Simulation summary

Ta4Nb4Mo (I4/mmm)
functional: PET-OMAD-S (machine-learned potential)
remark: without LO-TO splitting
top zone-centre optical mode: 201 1/cm

Pd4MgCa2Sb3 (P-4m2, tetragonal)
functional: r2SCAN+SOC
density of electronic states g(E) within roughly 0.4 eV on either side of the Fermi level: 0.433 states/eV per atom

AlMo2C (R3m, rhombohedral)
functional: r2SCAN
length of lattice vector a: 3.007 Å
lattice parameter c: 20.27 Å

Cu3Ru3Ir2 (P-3m1)
functional: PBEsol
enthalpy of formation: 0.11 eV atom⁻¹

HfMn6Sn6 (P6/mmm)
functional: PBEsol
density of electronic states g(E) within roughly 0.4 eV on either side of the Fermi level: 0.541 states/eV per atom
spin polarization near EF: -1.60 %
largest local magnetic moment (spin contribution): 2.290 μ_B
experimental value: ordered moment = 2.18 μB (powder, for Mn, 2 K, neutron diffraction)

Ga4InBAs6 (P-4m2, tetragonal), Al dopant on an In site (AlIn), on 1 of 4 sublattice sites
functional: HSE06
substitutional energy: -0.78 eV

PtNb2Ta3 (Cmmm, orthorhombic)
functional: r2SCAN
enthalpy of formation: -0.28 eV atom⁻¹

SnC3Si12 (Fmm2, orthorhombic)
functional: r2SCAN
Sn–neighbour distance averaged over the 4 closest atoms: 2.467 Å

GaZnAg2Ca4 (R-3m, rhombohedral), (11-20)-oriented surface, 10.3 Å thick layer
functional: r2SCAN
⟨dNN⟩: 3.038 Å
vertical distance between the film's topmost and bottommost nuclei: 8.100 Å
shortest interatomic distance: 2.966 Å

Ga2ZnCu9 (P4/mmm, tetragonal), neutral Cu-on-Ga antisite (CuGa), relative to the pure elements, supercell of 48 atoms
functional: r2SCAN
E_form: 0.35 eV

Pd2Co (Immm, orthorhombic)
functional: PBEsol
remark: without LO-TO splitting
top zone-centre optical mode: 228 1/cm

Ga2In3P2Sb3 (R3m, rhombohedral), (11-20)-oriented surface, 8.6 Å thick layer
functional: LDA
electron affinity (EA): 3.99 eV

Ag2MgCa3 (P4/mmm, tetragonal), neutral Ca vacancy (VCa) (8-fold site), relative to the pure elements, supercell of 24 atoms
functional: PET-OMAD-S (machine-learned potential)
E_form: 1.51 eV

Mg9InSn2 (P4/mmm)
functional: HSE06
remark: doubtful
density of electronic states g(E) within roughly 0.4 eV on either side of the Fermi level: 0.305 states/eV per atom

Cd2GeSiP4 (I-4, tetragonal)
functional: LDA
enthalpy of formation: -0.16 eV atom⁻¹

Cd4ZnSe2S3 (C2, monoclinic)
functional: PET-MAD-S 1.6 (machine-learned potential)
bulk modulus B0: 58 GPa